First-principles data

Within MACE-MPA-0 (machine-learned potential), KNaSe (P4/nmm, tetragonal) is found to have a wavenumber of the lowest-lying optical phonon at the Brillouin zone centre (negative if imaginary) of 75.28 cm-1.
IrAu3 (Pm-3m) was studied in SOGGA (remark: without LO-TO splitting), where its maximum zone-center phonon frequency (no LO-TO splitting) equals 174 cm-1.
ZnIn<sub>4</sub>P<sub>4</sub>Se (R3m, rhombohedral) (ε<sub>biax</sub> = +0.8% in the (0001) plane) was studied in DFT (r2SCAN), where its CBM effective mass equals 0.08 m0.
Within DFT (PBEsol), BaCu<sub>3</sub>O<sub>4</sub> (Cmmm, orthorhombic) (+2.25% [001] uniaxial strain) is found to have a volume of 15.0 Å^3/atom. Measurements on unstrained BaCu3O4 (Cmmm) find a volume of 14.80 Å³/atom (diffraction).
Ruddlesden–Popper Sr<sub>3</sub>V<sub>2</sub>O<sub>7</sub> (I4/mmm, tetragonal) (under 4.5 GPa pressure) was studied in DFT (PBEsol), where its density of states within about 0.4 eV of the Fermi energy equals 0.287 states/eV per atom and its largest atomic spin magnetic moment equals 0.002 μB.
Sc<sub>2</sub>Rh<sub>4</sub>CdAl (P4/mmm, tetragonal) (constrained to the Sc<sub>2</sub>Rh<sub>4</sub>TlAl lattice) was studied in MACE-MPA-0 (machine-learned potential), where its incompressibility equals 140 GPa.
CsCl-type cadmium(II) telluride was studied in TPSS, where its reflectivity at 589 nm equals 57.71 %, its n at 589 nm equals 1.959, its extinction coefficient at 589 nm equals 3.126, its n at 193 nm equals 0.857 and its extinction coefficient at 193 nm equals 2.193. Experiment gives CdTe (F-43m) a refractive index of 2.67 (infrared).
Within DFT (PBEsol), ZnSc<sub>4</sub>As<sub>4</sub>S (R3m, rhombohedral) (-0.5% [11-20] uniaxial strain) is found to have a calculated lowest direct bandgap of 1.063 eV.
UWB4 (Cmmm) (+3% biaxial strain in the (001) plane) was studied in hybrid DFT (HSE06), where its density of states within about 0.4 eV of the Fermi energy equals 0.280 states/eV per atom and its degree of spin polarisation around E<sub>F</sub> equals -3.21 %.
Ga6Al2Se5S3 (P3m1) (at 1 GPa) was studied in GW (G₀W₀@r²SCAN), where its calculated lowest direct bandgap equals 2.740 eV.
FeCo<sub>3</sub>Pt<sub>3</sub> (Cm, monoclinic) was studied in hybrid DFT (HSE06), where its calculated bandgap equals 0.00 eV.
InY<sub>2</sub>Pd<sub>3</sub> (P4/mmm, tetragonal) was studied in DFT (PBEsol), where its volume equals 19.6 Å^3/atom.
SnSTe (Aem2, orthorhombic) was studied in r²SCAN+rVV10, where its density of states within about 0.2 eV of the Fermi energy equals 0.249 states/eV per atom.
Na2Ta2Se3S (P3m1) was studied in PET-OMat-S (machine-learned potential), where its wavenumber of the lowest-lying optical phonon at the Brillouin zone centre (negative if imaginary) equals 34.19 cm-1.
Within r²SCAN+D3(BJ)-ATM, C<sub>6</sub>H<sub>4</sub>Br<sub>2</sub>O<sub>2</sub>S (Pc, monoclinic) (under biaxial strain of +2% in the (001) plane, other dimensions fixed) is found to have a CBM effective mass of 1.00 m0.
PbMn2S6 (P-31m) was studied in DFT (LDA) (remark: not the ground state; doubtful: it includes the strain energy of another functional's geometry), where its ΔH<sub>f</sub> equals -0.40 eV atom⁻¹.
Within hybrid DFT (HSE06), Ni<sub>3</sub>ZnO<sub>7</sub> (R-3, rhombohedral) (ε<sub>biax</sub> = -1% in the (0001) plane) is found to have a lattice parameter a of 7.272 Å, a unit-cell parameter c of 14.46 Å, a density ρ of 5.319 g cm⁻³, a mean nearest-neighbour (NN) spacing of 1.834 Å, a distance from zinc to the closest atom in its first coordination shell of 1.947 Å and a largest Zn–ligand distance in the first coordination shell of 1.982 Å.
Within MACE-MPA-0 (machine-learned potential), Cu<sub>2</sub>FeGeSe<sub>4</sub> (Pmn2<sub>1</sub>, orthorhombic) (remark: not the ground state) is found to have an incompressibility of 58 GPa.
Pt7GeSi6 (P4/mmm) was studied in DFT (r2SCAN) (remark: doubtful: it includes the strain energy of another functional's geometry), where its ΔH<sub>f</sub> equals -0.15 eV atom⁻¹.
Within DFT (r2SCAN), ordered PbS<sub>0.5</sub>Te<sub>0.5</sub> (R-3m, rhombohedral) (ordering with R3m symmetry, 50% of pairs unlike) is found to have an E − E(R-3m order, 25% unlike pairs) of -0.908 meV/atom.
LaCoNb<sub>2</sub>O<sub>7</sub>Br (P4/mmm, tetragonal) was studied in v2-sregTM, where its density of states within about 0.4 eV of the Fermi energy equals 0.256 states/eV per atom, its degree of spin polarisation around E<sub>F</sub> equals -85.50 % and its largest atomic spin magnetic moment equals 2.591 μB.
Within rev-vdW-DF2, Zn<sub>2</sub>Al<sub>2</sub>S<sub>2</sub>Se<sub>3</sub> (P-3m1, trigonal) is found to have an incompressibility of 42 GPa.
Mg2HfGeO6 (R3) (+3.6% uniaxial strain along [0001]) was studied in PET-MAD-S 1.6+D3(BJ) (machine-learned potential), where its ΔE vs. the undeformed cell equals 9.656 meV/atom and its uniaxial stress (tension positive) equals 8.069 GPa.
Within DFT (r2SCAN), Ga<sub>4</sub>Al<sub>2</sub>As<sub>3</sub>Sb<sub>3</sub> (P3m1, trigonal) (ε<sub>biax</sub> = -3% in the (0001) plane) is found to have a ΔE vs. the undeformed cell of 21.97 meV/atom and a mean in-plane stress σ<sub>∥</sub> (positive = tensile) of -4.694 GPa.